{"formula": "CrMn2Pt", "sg": "Fm-3m", "xc": "r²SCAN", "remark": "doubtful: the run may have ended in a false, metastable or unconverged electronic or spin state", "elastic constant C12 [GPa]": 125.2, "elastic constant C44 [GPa]": 96.96, "largest spin moment on one atom [μB]": 4.077}
{"formula": "NbRu2Fe", "sg": "P4/mmm", "xc": "GGA-PBEsol", "elastic constant C12 [GPa]": 214.0, "elastic constant C13 [GPa]": 177.6, "elastic constant C33 [GPa]": 352.9, "elastic constant C44 [GPa]": 98.82, "largest spin moment on one atom [μB]": 3.029, "magnetocrystalline anisotropy (positive for an easy axis) [meV/atom]": -0.067}
{"formula": "Ag4InBi", "sg": "F-43m", "xc": "HSE", "elastic constant C12 [GPa]": 61.04}
{"formula": "Fe2ZnSi", "sg": "P4/mmm", "xc": "GGA-PBEsol", "elastic constant C12 [GPa]": 165.0, "elastic constant C13 [GPa]": 160.6, "elastic constant C44 [GPa]": 152.9, "largest spin moment on one atom [μB]": 0.712, "transverse speed of sound in a polycrystal [km/s]": 3.682, "elastic Debye temperature [K]": 549.7}
{"formula": "TaMnNi2", "sg": "P4/mmm", "xc": "r²SCAN", "elastic constant C12 [GPa]": 172.4, "elastic constant C13 [GPa]": 146.0, "elastic constant C33 [GPa]": 354.4, "elastic constant C44 [GPa]": 139.8, "largest spin moment on one atom [μB]": 2.550, "Poisson's ratio (Hill average)": 0.279}
{"formula": "AgZn5", "sg": "P-62m", "xc": "r²SCAN", "remark": "doubtful", "elastic constant C12 [GPa]": 53.01}
{"formula": "Ni", "xc": "GGA-PBEsol", "elastic constant C12 [GPa]": 184.0, "elastic constant C44 [GPa]": 147.5, "largest spin moment on one atom [μB]": 0.616, "Poisson's ratio (Hill average)": 0.298, "longitudinal speed of sound in a polycrystal [km/s]": 6.258, "transverse speed of sound in a polycrystal [km/s]": 3.354, "expt.": "C12 = 147.3 GPa (fcc), C44 = 118.5 GPa (single crystal, magnetically saturated), ordered moment = 0.6 μB (for Ni, reduced to saturation at 0 K), Poisson's ratio = 0.306 (hard temper), longitudinal speed of sound = 5.63 km/s (polycrystal, 293 K), transverse speed of sound = 3000 m/s (298 K)"}
{"formula": "Cr3Ge", "sg": "Fm-3m", "xc": "GGA-PBEsol", "remark": "doubtful", "elastic constant C12 [GPa]": 135.9, "elastic constant C44 [GPa]": 97.33, "largest spin moment on one atom [μB]": 1.321, "Poisson's ratio (Hill average)": 0.317, "longitudinal speed of sound in a polycrystal [km/s]": 5.628, "transverse speed of sound in a polycrystal [km/s]": 2.914}
{"formula": "MnRu2Zn", "sg": "Fm-3m", "xc": "GGA-PBEsol", "remark": "not the ground state", "elastic constant C12 [GPa]": 219.1, "elastic constant C44 [GPa]": 147.5, "largest spin moment on one atom [μB]": 2.425, "Poisson's ratio (Hill average)": 0.357, "longitudinal speed of sound in a polycrystal [km/s]": 5.667, "transverse speed of sound in a polycrystal [km/s]": 2.672}
{"formula": "MoFeCoGe", "sg": "F-43m", "xc": "GGA-PBEsol", "elastic constant C12 [GPa]": 219.3, "elastic constant C44 [GPa]": 100.6, "largest spin moment on one atom [μB]": 1.221, "Poisson's ratio (Hill average)": 0.376, "longitudinal speed of sound in a polycrystal [km/s]": 5.870, "transverse speed of sound in a polycrystal [km/s]": 2.618}
{"formula": "Co2Ag", "sg": "I4/mmm", "xc": "GGA-PBEsol", "elastic constant C12 [GPa]": 91.15, "elastic constant C13 [GPa]": 144.4, "elastic constant C33 [GPa]": 212.0, "elastic constant C44 [GPa]": 94.22, "largest spin moment on one atom [μB]": 1.620, "Poisson's ratio (Hill average)": 0.315}
{"formula": "MgMnRh2", "sg": "Fm-3m", "xc": "GGA-PBEsol", "remark": "not the ground state", "elastic constant C12 [GPa]": 138.8, "elastic constant C44 [GPa]": 106.1, "largest spin moment on one atom [μB]": 3.274, "Poisson's ratio (Hill average)": 0.321, "longitudinal speed of sound in a polycrystal [km/s]": 5.339, "transverse speed of sound in a polycrystal [km/s]": 2.739}
{"formula": "RuCoCuAl", "sg": "P4mm", "xc": "GGA-PBEsol", "elastic constant C12 [GPa]": 181.7, "elastic constant C13 [GPa]": 180.5, "elastic constant C33 [GPa]": 271.8, "elastic constant C44 [GPa]": 151.1, "largest spin moment on one atom [μB]": 1.056, "Poisson's ratio (Hill average)": 0.319}
{"formula": "CoPtPd2", "sg": "I-4m2", "xc": "r²SCAN", "elastic constant C12 [GPa]": 176.0, "elastic constant C13 [GPa]": 167.4, "elastic constant C33 [GPa]": 228.0, "elastic constant C44 [GPa]": 103.5, "largest spin moment on one atom [μB]": 2.261, "Poisson's ratio (Hill average)": 0.339}
{"formula": "GdAu2Mg", "sg": "Fm-3m", "case": "on the lattice of GdAu2Li", "xc": "GGA-PBEsol", "elastic constant C12 [GPa]": 90.66, "elastic constant C44 [GPa]": 17.97, "largest spin moment on one atom [μB]": 6.997, "Poisson's ratio (Hill average)": 0.413, "longitudinal speed of sound in a polycrystal [km/s]": 3.290, "transverse speed of sound in a polycrystal [km/s]": 1.263}
{"formula": "half-Heusler ErNiBi", "xc": "GGA-PBEsol", "elastic constant C12 [GPa]": 39.28, "elastic constant C44 [GPa]": 38.06, "largest spin moment on one atom [μB]": 2.622, "Poisson's ratio (Hill average)": 0.259, "longitudinal speed of sound in a polycrystal [km/s]": 3.587, "transverse speed of sound in a polycrystal [km/s]": 2.046}
{"formula": "quaternary Heusler CrFeCoGe", "xc": "r²SCAN+rVV10", "elastic constant C12 [GPa]": 201.6, "elastic constant C44 [GPa]": 151.7, "largest spin moment on one atom [μB]": 2.011, "orbital moment of the most magnetic element [μB]": -0.012, "Poisson's ratio (Hill average)": 0.347}
{"formula": "MnFeCoPt", "sg": "I-4m2", "xc": "GGA-PBEsol", "remark": "not the ground state", "elastic constant C12 [GPa]": 194.1, "elastic constant C13 [GPa]": 176.7, "elastic constant C33 [GPa]": 418.9, "elastic constant C44 [GPa]": 165.3, "largest spin moment on one atom [μB]": 2.139, "Poisson's ratio (Hill average)": 0.266}
{"formula": "ordered MnAl0.5Ga0.5", "sg": "P4/mmm", "xc": "r²SCAN", "elastic constant C12 [GPa]": 101.5, "elastic constant C13 [GPa]": 70.89, "elastic constant C33 [GPa]": 165.7, "elastic constant C44 [GPa]": 106.2, "largest spin moment on one atom [μB]": 2.941, "Poisson's ratio (Hill average)": 0.204}
{"formula": "FeRhNi2", "sg": "P4/mmm", "xc": "GGA-PBEsol", "elastic constant C12 [GPa]": 197.6, "elastic constant C13 [GPa]": 178.8, "elastic constant C33 [GPa]": 325.8, "elastic constant C44 [GPa]": 150.5, "largest spin moment on one atom [μB]": 2.852, "Poisson's ratio (Hill average)": 0.296}
{"formula": "CoNiAl", "sg": "I4mm", "xc": "GGA-PBEsol", "elastic constant C12 [GPa]": 147.8, "elastic constant C13 [GPa]": 180.5, "elastic constant C33 [GPa]": 206.7, "elastic constant C44 [GPa]": 147.2, "largest spin moment on one atom [μB]": 0.632, "magnetocrystalline anisotropy (positive for an easy axis) [meV/atom]": -0.077}
{"formula": "VMnFeGa", "sg": "F-43m", "xc": "rVV10", "elastic constant C12 [GPa]": 157.9, "elastic constant C44 [GPa]": 132.8, "largest spin moment on one atom [μB]": 0.853, "magnetocrystalline anisotropy (positive for an easy axis) [meV/atom]": 0.000, "magnetocrystalline anisotropy per volume (positive for an easy axis) [MJ/m³]": 0.000, "orbital moment of the most magnetic element [μB]": 0.031}
{"formula": "FeH3", "sg": "Pm-3m", "xc": "WC", "elastic constant C12 [GPa]": 107.2, "elastic constant C44 [GPa]": 119.6, "largest spin moment on one atom [μB]": 0.589, "Poisson's ratio (Hill average)": 0.243, "longitudinal speed of sound in a polycrystal [km/s]": 8.650, "transverse speed of sound in a polycrystal [km/s]": 5.042}
{"formula": "CrAl", "sg": "Pm-3m", "xc": "GGA-PBEsol", "remark": "not the ground state", "elastic constant C12 [GPa]": 98.88, "elastic constant C44 [GPa]": 133.4, "largest spin moment on one atom [μB]": 2.448, "Poisson's ratio (Hill average)": 0.217, "longitudinal speed of sound in a polycrystal [km/s]": 7.464, "transverse speed of sound in a polycrystal [km/s]": 4.489}
{"formula": "MnIrCoGe", "sg": "F-43m", "xc": "r²SCAN", "elastic constant C12 [GPa]": 183.6, "elastic constant C44 [GPa]": 112.2, "largest spin moment on one atom [μB]": 3.545, "Poisson's ratio (Hill average)": 0.336, "longitudinal speed of sound in a polycrystal [km/s]": 5.150, "transverse speed of sound in a polycrystal [km/s]": 2.561}
{"formula": "Hf4Ta4TeSe3", "sg": "I4mm", "xc": "r²SCAN+D3(BJ)", "remark": "doubtful", "elastic constant C12 [GPa]": 31.06}
{"formula": "NaCl-type NpN", "xc": "GGA-PBEsol", "elastic constant C12 [GPa]": 101.5, "elastic constant C44 [GPa]": 60.09, "Poisson's ratio (Hill average)": 0.310, "longitudinal speed of sound in a polycrystal [km/s]": 4.557, "transverse speed of sound in a polycrystal [km/s]": 2.392, "elastic Debye temperature [K]": 332.1}
{"formula": "V2CrFe", "sg": "Fm-3m", "case": "on the lattice of V2MoFe", "xc": "r²SCAN", "remark": "doubtful", "elastic constant C12 [GPa]": 38.61, "elastic constant C44 [GPa]": 84.96, "largest spin moment on one atom [μB]": 2.365, "Poisson's ratio (Hill average)": 0.169, "longitudinal speed of sound in a polycrystal [km/s]": 5.858, "transverse speed of sound in a polycrystal [km/s]": 3.699}
{"formula": "MnB2", "sg": "P6/mmm", "case": "fixed NbB2 cell", "xc": "GGA-PBEsol", "elastic constant C12 [GPa]": 100.4, "elastic constant C13 [GPa]": -37.64, "elastic constant C33 [GPa]": 30.89, "elastic constant C44 [GPa]": 30.33, "largest spin moment on one atom [μB]": 2.832, "Poisson's ratio (Hill average)": 0.071, "expt.": "unstrained MnB2 (P6/mmm): ordered moment = 2.6 μB (for Mn, 77 K)"}
{"formula": "ZnFeIr2", "sg": "Fm-3m", "xc": "GGA-PBEsol", "elastic constant C12 [GPa]": 220.7, "elastic constant C44 [GPa]": 151.5, "largest spin moment on one atom [μB]": 3.077, "Poisson's ratio (Hill average)": 0.325, "longitudinal speed of sound in a polycrystal [km/s]": 5.000, "transverse speed of sound in a polycrystal [km/s]": 2.546}
{"formula": "YPt2Ni", "sg": "P4/mmm", "xc": "BEEF-vdW", "elastic constant C12 [GPa]": 103.2, "elastic constant C13 [GPa]": 113.3, "elastic constant C33 [GPa]": 217.4, "elastic constant C44 [GPa]": 77.28, "largest spin moment on one atom [μB]": 0.346, "Poisson's ratio (Hill average)": 0.300}
{"formula": "MnIrCoPb", "sg": "F-43m", "case": "fixed MnIrCoGe cell", "xc": "GGA-PBEsol", "elastic constant C12 [GPa]": 372.2, "elastic constant C44 [GPa]": 150.2, "largest spin moment on one atom [μB]": 3.293, "Poisson's ratio (Hill average)": 0.403, "longitudinal speed of sound in a polycrystal [km/s]": 5.470, "transverse speed of sound in a polycrystal [km/s]": 2.201}